Simulation summary

formula, symmetry, theory, mean atomic volume [Å³/atom], experiment
Ca₆NiIn, P2₁/m, DFT (r2SCAN), 33.7, -
Ta₃W, Pm3̄n, DFT (r2SCAN), 17.8, -
MgZr2H6, P-3m1, DFT (r2SCAN), 9.0, -
MgSnP2, I-42d, r²SCAN+rVV10, 24.8, -
CrVO₂(OH)₂, P2₁/c, r²SCAN+rVV10, 7.8, -
lithium superoxide, Cccm, DFT (r2SCAN), 11.6, LiO2 (Fm-3m): volume 8.59 Å³/atom (diffraction)
Mg₅Sc₂O₈, I4/mmm, DFT (r2SCAN), 10.3, -
ZrBeB, P6̄m2, DFT (r2SCAN), 11.8, -
ZnGa₂GeN₄, Pmc2₁, DFT (r2SCAN), 11.4, -
ThCl2, P63/mmc, optB86b-vdW, 26.9, -
Ti₆Ta₅NbN₁₄, P1, DFT (r2SCAN), 10.5, -
tin sesquiselenide, P3̄m1, r²SCAN+rVV10, 26.2, -
PtI2, Cmce, DFT (r2SCAN), 36.6, -
Pb₃MoO₆, Cmc2₁, hybrid DFT (HSE06), 19.3, -
Hg₂TeF₅, Cm, r²SCAN+rVV10, 18.9, -
Au₇InGa₃Rh₃O₁₄, R3, DFT (r2SCAN), 12.7, -
Cs₂CaO₂, Pna2₁, DFT (r2SCAN), 25.3, -
Li₅SrMgBi₂Sb, R3m, HSE06+D3, 21.1, -
Hf2ZnGe2As2, P-4m2, DFT (r2SCAN), 18.7, -
CaYTe2, Fd-3m, DFT (r2SCAN), 30.5, -
Zr₉S₂, P2₁/c, DFT (PBEsol), 19.8, Zr9S2 (I41/amd): volume 20.77 Å³/atom (diffraction)
MgBeMn2Ga4Mo3O16, P3m1, hybrid DFT (HSE06), 10.6, -
Mg₃SbAs, P3m1, r²SCAN+rVV10, 23.5, -
Zn₁₀Si₉As₁₂P₄Te₄, I4̄, r²SCANh, 22.2, -